[LDA] rock-salt TaC, (110) surface plane, thickness t = 9.4 Å: N(E) within ~0.2 eV of E_F = 0.372 states/eV per atom
[PBEsol0] Sn2TiGeSe8 [#81], point defect In_Sn, 1 of 4 replaced (remark: doubtful): total magnetization of the cell = 0.500 μ_B, maximum site-projected spin moment = 0.082 μ_B
[WC] C49 HfSi2 [Cmcm], neutral Hf vacancy, 30-atom cell, Hf-rich (remark: doubtful: it includes the strain energy of another functional's geometry): defect formation enthalpy ΔH_f = 3.12 eV
[PBEsol] trirutile Li2TiF6, (001) surface plane, thickness t = 17.8 Å: surface energy per unit area = 0.24 J m-2
[HSE06@PBE] alpha-ZnP2 [P43212]: calculated energy gap = 2.16 eV; vs expt.: band gap 2.18 eV (single crystal, 293 K)
[LDA] Ga3Te2Se [C2/m], sheet, 2 layers: ionization potential (IP) = 5.16 eV
[PBE] CaMgF4 [#123], point defect Bi_Ca, 1 of 4 replaced: ΔE_sub = 7.77 eV
[PBE+D3(BJ)] PI3 [#148], neutral point defect F_i, 32 atoms per supercell: total magnetization of the cell = 1.001 μ_B, maximum site-projected spin moment = 0.149 μ_B